DFT results

Formula; Symmetry; Case; Functional; Remark; Result; experiment
Na2InSbI5Br; P1; -; MACE-MPA-0 (machine-learned potential); -; V/N 41.7 A^3/atom; -
InGaAlSb3; P3m1; -; DFT (r2SCAN); -; "lowest optical phonon frequency at Γ (imaginary shown as negative) 36.39 cm-1; lattice thermal conductivity (κxx + κyy + κzz)/3 at 300 K 16.55 W/(m·K); κL perpendicular to c at 300 K 18.10 W/(m·K); lattice contribution to the c-axis thermal conductivity at 300 K 13.45 W/(m·K); isotopically pure lattice thermal conductivity κ_pure at 300 K, averaged over x, y and z 16.77 W/(m·K)"; -
PdIrGeSi; P4mm; -; DFT (r2SCAN); -; "N(E) within ~0.2 eV of EF 0.395 states/eV per atom; mean magnitude of the group velocity on the Fermi surface 5.774 10⁵ m/s; polarization-averaged intraband plasma energy 5.227 eV; basal-plane Drude plasma energy ħω_p 5.235 eV; Drude plasma frequency for light polarized along c 5.210 eV; ρ × λ (directional average) 12.10 10⁻¹⁶ Ω m²"; -
ordered Si0.5Ge0.5; P-6m2; [0001], [11-20] shear strain component = +1.2%; DFT (LDA); without LO-TO splitting; highest-frequency Γ mode without LO–TO splitting 465 cm-1; Si0.5Ge0.5 (diamond-type random alloy, Fd-3m): highest zone-centre phonon = 490 cm⁻¹ (film, 300 K, Raman scattering)
Zr3C2; R-3c; -; DFT (r2SCAN); -; "unit-cell parameter a 5.748 Å; c-axis length 16.23 Å; calculated density 6.385 g/cc; average distance from each atom to its closest neighbor 2.320 Å"; -
ZnAsS3; C2/m; (001) biaxial strain, ε = +1.5%; PET-MAD-S 1.6+D3(BJ) (machine-learned potential); -; V/N 21.1 A^3/atom; -
RbCs2TeF; P4/mmm; -; HLE17; -; theoretical VBM–CBM gap 2.83 eV; -
Ca2ScTaO6; P4/mmm; -; r²SCAN+D3(BJ)-ATM; -; electron effective mass m* 0.61 m₀; -
NiSi; P63/mmc; -; BEEF-vdW; without LO-TO splitting; highest-frequency Γ mode without LO–TO splitting 344 cm-1; NiSi (Pnma): highest zone-centre phonon = 398 cm⁻¹ (film, Raman scattering at room temperature)
Sr2PbS3; P-3m1; -; PET-MAD-S 1.6 (machine-learned potential); -; ΔHf -1.90 eV per atom; -
Pb3Ge5; Amm2; -; PBEsol+SOC; doubtful: it includes the strain energy of another functional's geometry; ΔHf 0.26 eV per atom; -
K4Pt2Se3S; C2; -; DFT-PBEsol; -; ΔHf -0.91 eV per atom; -
Sr3Ga3Ge2SbO14; P321; (0001) biaxial strain, ε = +3%; hybrid DFT (HSE06); -; theoretical Eg^dir 4.920 eV; -
Li2CaPbBr6; R3; -; DFT (r2SCAN); -; V/N 29.0 A^3/atom; -
Heusler ZrPd2In; -; -; DFT (r2SCAN); without LO-TO splitting; highest-frequency Γ mode without LO–TO splitting 166 cm-1; -
Pb2Ge2SeSTe2; Pm; -; PET-MAD-S 1.6 (machine-learned potential); -; ΔHf -0.32 eV per atom; -